Computed values

Formula  Space group  Case  Theory  Remark  Mean electron mass [m_e]  lab value
GaInCu<sub>2</sub>O<sub>4</sub>  C2/m  pressure: 7.5 GPa  mBJ  -  0.57  -
LiNaI<sub>6</sub>O<sub>16</sub>  P-4  -  r²SCAN+D3(BJ)-ATM  doubtful  1.29  -
MgCdSn2O6  R3  +4.5% uniaxial strain along [0001], other dimensions held  DFT-PBE  -  0.21  -
Rb<sub>3</sub>NaH<sub>4</sub>  Pmmm  -  DFT (LDA)  -  0.42  -
defect chalcopyrite CdGa2Se4  I-4  -1% biaxial strain in the (001) plane  DFT (LDA)  -  0.13  unstrained CdGa2Se4 (I-4): electron mass = 0.14 m_e (single crystal, 13 K, analysis of measured exciton spectra)
AlB<sub>3</sub>N<sub>4</sub>  C2/m  -  AM05  -  0.85  -
ZnCdSSe  P3m1  at the lattice parameters of MgZnSSe  DFT-PBE  -  0.12  -
CaH<sub>12</sub>O<sub>6</sub>Br<sub>2</sub>  P321  -  vdW-DF-cx  -  0.40  -
W2Mo2S7Se  -  sheet, +0.5% biaxial strain in its plane  GFN1-xTB (tight binding)  -  0.49  -
SnO<sub>2</sub>  P2<sub>1</sub>3  -  SCAN  -  0.40  SnO2 (P42/mnm): electron mass = 0.3 m_e (density-of-states)
AlGa<sub>2</sub>InO<sub>6</sub>  R3  uniaxial [1-100] strain of -0.5%  DFT (r2SCAN)  -  0.27  -
Sc2InAlN4  P3m1  -  DFT (LDA)  -  0.27  -
rutile ZnF<sub>2</sub>  P4<sub>2</sub>/mnm  ε = +3% along [001], all other strain components zero  DFT (LDA)  -  0.42  -
Al<sub>3</sub>In<sub>4</sub>ScN<sub>8</sub>  Pm  at the lattice parameters of ScGa<sub>4</sub>Al<sub>3</sub>N<sub>8</sub>  DFT-PBEsol  -  0.25  -
InGaAlP3  P3m1  +2.25% biaxial strain in the (11-20) plane, other dimensions held  PBE+D3(BJ)  -  0.10  -
Ge<sub>2</sub>SiN<sub>4</sub>  Imma  -3% equibiaxial strain in (001)  DFT-PBE  -  0.39  -
ZrPbS<sub>3</sub>  Pnma  -3.6% (010) biaxial strain, out-of-plane dimension fixed  DFT-PBE  -  0.78  -
GeBr4  P-43m  +1.5% biaxial strain in the (001) plane  DFT (LDA)  -  0.36  -
HfZrS4  P2/m  +2% biaxial strain in the (100) plane  DFT-PBE  doubtful  0.66  -
SnTiPb<sub>2</sub>O<sub>6</sub>  Pmm2  -  DFT-PBE  -  0.61  -
Re<sub>2</sub>O<sub>4</sub>Cl<sub>5</sub>  P1  -  r²SCAN+rVV10  doubtful  4.38  -
ZnSnO<sub>2</sub>  P4mm  -  rVV10  -  0.34  -
CaSrTe<sub>2</sub>  P4/mmm  -  GLLB-SC  doubtful  0.37  -
orthorhombic GeS  Pnma  +1.2% equibiaxial strain in (100)  DFT (LDA)  -  0.20  -
LiPTeO<sub>6</sub>  Imma  -  r²SCAN+D3(BJ)-ATM  -  0.52  -
Al2TaNbO8  Cm  -1% biaxial strain in the (010) plane  DFT-PBE  -  1.47  -
BiRbK<sub>2</sub>Cl<sub>6</sub>  Fm-3m  -  DFT-PBEsol  -  0.66  -
ZrPbLi<sub>2</sub>Se<sub>4</sub>  Pmm2  -  DFT-PBEsol  doubtful: the gap is so narrow that the bands may be inverted  0.59  -
spinel CdY<sub>2</sub>S<sub>4</sub>  -  -1.5% equibiaxial strain in (001)  DFT (LDA)  -  0.20  -
TaHf<sub>2</sub>YO<sub>8</sub>  I-4  -  DFT-PBEsol  -  1.87  -
PbZr<sub>2</sub>SiO<sub>8</sub>  I-4  -  DFT (r2SCAN)  -  0.93  -
ZrHfO<sub>4</sub>  Pmmn  -  DFT-PBEsol  -  0.89  -